DFT-r2SCAN gives In4P3Sb (space group Amm2) (-0.75% biaxial strain in the (100) plane) a unit cell dimension a of 4.311 Å, a lattice constant b of 8.530 Å, a cell length c of 12.06 Å, a volumetric mass density of 5.047 g/cm3, a ⟨dNN⟩ of 2.584 Å and a distance from indium to the closest atom in its first coordination shell of 2.538 Å.
LAK gives Mg2Hg2ZnS5 (space group R3m, rhombohedral) (on the lattice of Cd2Hg2ZnS5) a computed direct gap Eg,dir of 1.051 eV.
In the lab, Rh2CoSb (I4/mmm) shows a saturation moment per atom of 0.65 μB (tetragonal D0_22 Heusler, single crystal, 2 K, magnetometry). DFT-PBEsol gives tetragonal Rh2CoSb a total magnetic moment per atom of 0.5 μB/atom.
Measurements on P (black phosphorus, Cmce) find a band gap of 0.3 eV (bulk). vdW-DF-cx gives P (space group R-3m) a computed VBM–CBM gap of 1.6 eV.